Ga2TeSe (P3m1), P3m1 order with 10% unlike pairs
functional: HSE06@PBE
calculated bandgap energy: 0.9 eV
lab value: GaTe0.5Se0.5 (alloy, monoclinic, C2/m): band gap = 1.8 eV (nanostructure, photoluminescence)

titanium nitride, [001] axis strained uniaxially by +2%
functional: GFN1-xTB (tight binding)
remark: without LO-TO splitting
ω_max(Γ): 297 1/cm